Simulation summary

Crystal & Space group & Case & Method & Remark & Result & lab value \\
\hline
Al2SrRa2As4 & #12 & on the lattice of Ba2SrAl2As4 & sX-LDA & - & calculated band gap 0.32 eV & - \\
RbIBr2 & #166 & +2.4% uniaxial strain along [0001] & r2SCANh+SOC & - & calculated band gap 2.66 eV & - \\
Fe5Si & #164 & +0.5% biaxial strain in the (0001) plane & r2SCAN+rVV10 & - & calculated band gap 0.00 eV & - \\
FeRb2F5 & #123 & - & HSE & - & lattice constant a 6.308 Å; lattice constant c 3.966 Å; density 3.386 g/cm³; mean distance to the nearest neighbour 2.195 Å; shortest distance from F to its first shell of neighbours 1.914 Å; longest distance from F to its first shell of neighbours 1.983 Å & - \\
Co2Ti3Al3 & P4/mmm & - & PET-OMat-S (machine-learned potential) & without LO-TO splitting & highest zone-center phonon frequency 341 cm-1 & - \\
rhombohedral As2Te3 & - & +0.75% biaxial strain in the (0001) plane & HSE12 & - & calculated smallest direct gap 0.471 eV & unstrained As2Te3 (monoclinic, C2/m): band gap 1.0 eV (0 K) \\
BiZn2CdSb & #164 & -0.5% biaxial strain in the (0001) plane & N12 & - & volume 24.5 Å³/atom & - \\
NaYBaTe3 & #63 & on the lattice of BaYAgTe3 & GGA-PBEsol & - & mean distance to the nearest neighbour 2.965 Å; mean distance from the Na site to its 4 nearest neighbours 2.837 Å & - \\
Nb5Ir & Cmmm & at 4 GPa & r²SCAN & - & calculated band gap 0.00 eV & - \\
MoTaTi2Ge2 & #26 & - & r²SCAN & - & density 8.801 g/cm³; mean distance to the nearest neighbour 2.588 Å; lattice constant a 3.441 Å; lattice constant b 8.353 Å; lattice constant c 6.800 Å; mean distance from the Ti site to its first shell of neighbours 2.812 Å & - \\
Pb4GeS5 & #79 & -1.6% biaxial strain in the (001) plane & r²SCAN & - & volume 25.0 Å³/atom & - \\
CoAg4Cu5 & P3m1 & - & r²SCAN & - & volume 14.0 Å³/atom & - \\
C6Cl4S4 & P21/c & +2.4% uniaxial strain along [001] & SevenNet-l3i5+D3(BJ) (machine-learned potential) & doubtful: it relaxed to a cell whose proportions differ from the given one's by over 8% & volume 19.5 Å³/atom & - \\
Cu2EuBaSe2F2 & #99 & - & HSE & - & net magnetic moment 0.88 μB/atom & - \\
PtIr2Zr & #123 & - & HSE & - & formation energy -1.02 eV/atom & - \\
C8H10N2 & P21/c & at 8 GPa & vdW-DF-cx & - & calculated smallest direct gap 5.220 eV & - \\
ZrNbSi2Bi2 & #99 & - & WC & - & density of states within about 0.2 eV of the Fermi level 0.305 states/eV per atom & - \\
TiKSe2 & #15 & - & HSE & - & calculated band gap 1.85 eV & - \\
BaSrMg2Ag2 & Cmcm & - & LAK & doubtful: it includes the strain energy of another functional's geometry & formation energy -0.13 eV/atom & - \\
CuCoTi & #107 & at 7.5 GPa & r²SCAN & - & net magnetic moment 0.22 μB/atom & - \\
TlAgO2 & #166 & - & r2SCAN+D3(BJ) & - & volume 16.1 Å³/atom & - \\
WN2 & R-3m & - & optB86b-vdW & - & calculated band gap 0.00 eV & - \\
Fe3B & I-42m & +1.5% biaxial strain in the (001) plane & PBEsol+DMFT & - & largest lasting moment of a d shell in the paramagnet 1.123 μB; largest instantaneous moment of a d shell 2.049 μB; mass enhancement of the quasiparticles 2.361 & - \\
CoCsBr3 & #221 & - & WC & not the ground state & density of states within about 0.4 eV of the Fermi level 0.950 states/eV per atom; spin polarisation near the Fermi level -77.98 %; largest spin moment on one atom 2.376 μB & - \\
Ni4Pd4Fe & #139 & -1.5% biaxial strain in the (110) plane & r²SCAN & - & lattice constant a 7.996 Å; lattice constant c 3.578 Å; density 10.40 g/cm³; mean distance to the nearest neighbour 2.535 Å; shortest distance from Ni to its first shell of neighbours 2.474 Å; longest distance from Ni to its first shell of neighbours 2.761 Å & - \\
ThSi2-type YSi2 & #141 & - & N12 & - & volume 17.8 Å³/atom & YSi2 (P6/mmm): volume 17.53 Å³/atom (diffraction) \\
ZnMnZr2 & #123 & at 7.5 GPa & PBEsol+DMFT & - & largest lasting moment of a d shell in the paramagnet 0.391 μB; largest instantaneous moment of a d shell 1.917 μB; mass enhancement of the quasiparticles 1.228 & - \\
SnCdO2 & #31 & +0.75% uniaxial strain along [010] & r2SCAN+rVV10 & - & calculated band gap 0.52 eV & - \\
Cu2BeGeS4 & #82 & -1.5% biaxial strain in the (001) plane & HSE12s & - & calculated band gap 2.65 eV & - \\
InGaP2 & P3m1 & - & SCAN & - & volume 22.8 Å³/atom & - \\
In2Au2Sb & #164 & -1% biaxial strain in the (0001) plane & GGA-PBEsol & doubtful & density of states within about 0.2 eV of the Fermi level 0.372 states/eV per atom; energy relative to the unstrained cell 0.429 meV/atom & - \\
AgAu4Pd & #216 & - & WC & doubtful: it includes the strain energy of another functional's geometry & formation energy 0.18 eV/atom & - \\